1. CuPt2Ti (No. 123), (212) slab: r2SCAN+rVV10 work function 4.69 eV
2. Ba3In2O5F2 (I4/mmm): r²SCAN net moment 0.00 μB per atom
3. Ni2Si (dinickel silicide) (No. 189): r²SCAN energy of the cheapest swap of two unlike atoms 2.45 eV
4. Pd6Te (R-3m), (0001) surface: r2SCAN+rVV10 work function 4.75 eV
5. ZnLaPO (No. 129): HSE06 computed band gap 1.41 eV [experiment: band gap = 1.5 eV (approximate)]
6. Na6Si2Se7 (No. 15): r²SCAN density 3.23 g/cm³, energy above competing phases -6 meV/atom, cohesive energy 3.34 eV/atom [experiment: Na6Si2Se7 (monoclinic): density = 3.24 g/cm³]
7. AgCuAl2Te2Se2 (C2): r2SCAN+rVV10 shear modulus 22 GPa, Young's modulus 58 GPa
8. Bi3YO6 (No. 148): r²SCAN energy of formation -1.86 eV per atom
9. Ag8GeAs7Se16 (No. 2): r2SCANh density 6.39 g/cm³, energy above competing phases 101 meV/atom
10. antifluorite rubidium(I) oxide (No. 225): r²SCAN volume 25.6 Å³ per atom [experiment: volume = 25.52 Å³/atom (diffraction)]
11. Mg (elemental magnesium) (No. 194), without spin polarization: r²SCAN density 1.72 g/cm³, cohesive energy 1.63 eV/atom, states at Fermi level 0.414 per eV per atom [experiment: Mg (hcp, P63/mmc): density = 1741 kg/m³, cohesive energy = 1.53 eV per atom (0 K)]
12. Mn2Zr (No. 194), (11-22) slab: r²SCAN surface energy 1.96 J/m²
13. Ag5Ba6 (No. 71): revTPSS volume 35.7 Å³ per atom
14. NdGaSi2O7 (P21/c): r2SCAN+rVV10 density 5.06 g/cm³, energy above competing phases -4 meV/atom
15. YbCoB5O10 (P21/c): r2SCAN+U (remark: the magnetic order is undecided) largest atomic moment 2.61 μB, magnetisation 0.00 T, lead of parallel spins over the best other order -2 meV per magnetic atom
16. AlAgP2Se6 (No. 5): r2SCAN+D4 volume 23.7 Å³ per atom
17. CdAgCe (No. 194): r²SCAN shear modulus 29 GPa, Young's modulus 73 GPa
18. Cd6FeO8 (I4/mmm): HSE06 computed least direct gap 1.38 eV
19. cubic lanthanum indium oxide: r²SCAN net moment 0.00 μB per atom
20. Zn2GeSe4 (No. 82): G0W0 from r2SCAN (with r2SCAN's spin-orbit coupling added) computed least direct gap by G0W0 with spin-orbit coupling 2.24 eV, computed excess of the least direct gap over the band gap by G0W0 with spin-orbit coupling 0.00 eV
21. GaCa3O (No. 221): r²SCAN net moment 0.00 μB per atom
22. DyZrN2 (R-3m): r²SCAN shear modulus 159 GPa, Young's modulus 384 GPa
23. Zn2Ti4O (No. 12), (100) slab: r²SCAN surface energy 1.75 J/m²
24. Ag2Te2Se (No. 166), (20-1) slab: r2SCAN+rVV10 work function 5.30 eV